DFT results

compound	space group	measured	theory	shear modulus (Hill average) [GPa]	Young's modulus (Hill average) [GPa]	Poisson's ratio (Hill average)	longitudinal speed of sound in a polycrystal [km/s]	transverse speed of sound in a polycrystal [km/s]	elastic Debye temperature [K]
orthorhombic chromium orthoniobate	Cmmm	CrNbO4 (alloy, P42/mnm): shear modulus 100 GPa, Young's modulus 253 GPa	MACE-MPA-0 (machine-learned potential)	90.37	237.1	0.312	8.057	4.211	624.2